DFT results

## D03 GaFe<sub>3</sub> (Fm-3m)
WC results
volume: 11.6 Å3/atom
experiment: GaFe3 (Pm-3m): volume 12.67 Å³/atom (diffraction)